First-principles data

GGA-PBEsol predicts that Zr2Co2FeNi (C2/m) has a B_0 of 186 GPa.
optPBE-vdW predicts that Zr2Zn2GaAl (P-6m2) has a mean density of states in a window of roughly ±0.2 eV centred on E_F of 0.393 states/eV per atom.
r²SCAN predicts that Ca2LaNbO6 (R3) (at 16 GPa) has a relative volume variation of -10.71 %.
GGA-PBEsol predicts that YZrSb (P4/nmm) (remark: without LO-TO splitting) has a highest Γ-point phonon frequency of 236 1/cm.
GGA-PBEsol predicts that ZnCuGaAl (Cmme) has an atomic volume of 14 A^3/atom.
GGA-PBEsol predicts that Mg2YPd3 (P4/mmm) has an electron-phonon resistivity at 300 K of 10 μΩ-cm.
LDA predicts that antiperovskite Sc3InN (Pm-3m) (-1% uniaxial strain along [111]) has an atomic volume of 17 A^3/atom. As measured, unstrained Sc3InN (Pm-3m) has a volume of 17.60 Å³/atom (diffraction).
WC predicts that NiCo3 (Pm-3m) has a mean density of states in a window of roughly ±0.2 eV centred on E_F of 1.101 states/eV per atom, a mean magnitude of the group velocity on the Fermi surface of 3.131 10⁵ m/s, a spin polarization around the Fermi energy of -71.83 % and a largest on-site spin moment of 1.715 μB.
GGA-PBEsol predicts that NbSi5Mo2Ru4 (I4/mmm) has a stiffness matrix element C33 of 400.9 GPa, a stiffness matrix element C44 of 87.84 GPa, a polycrystalline Poisson's ratio ν (Hill average) of 0.344, a speed of sound (longitudinal, polycrystalline) of 6.628 km s⁻¹, a speed of sound (shear waves, polycrystal) of 3.232 km s⁻¹ and a Debye temperature from elastic wave velocities of 456.2 K.
HSE06+D3(BJ) predicts that SnPtS2Se2 (C2/m) (+1.6% uniaxial deformation along [001], cell otherwise fixed) has a computed smallest direct gap of 1.680 eV, a strain-induced change in total energy of 2.714 meV/atom and a tension-positive uniaxial stress of 2.472 GPa.
GGA-PBEsol predicts that Sr2Pt3Cu (R-3m) has an atomic volume of 19 A^3/atom.
LDA gives Y2BiO2 (I4/mmm) an atomic volume of 19 A^3/atom.
AK13 gives CsTaTeO6 (P312) (remark: doubtful) an average electron effective mass of 0.91 mₑ.
MS2 gives ZnAlAsSe (R3m) a computed energy band gap of 1.9 eV.
r²SCAN gives CsClF6 (R-3) (+1.6% biaxial strain in the (0001) plane) a lowest optical phonon frequency at Γ (imaginary shown as negative) of 51.46 1/cm, a mean high-frequency relative permittivity of 2.372, a n_avg (long-wavelength limit, mean over directions) of 1.540 and a linear birefringence (e-ray index minus o-ray index) of 0.022.
HSE gives CdRu2Al3 (P4/mmm) an atomic volume of 15 A^3/atom.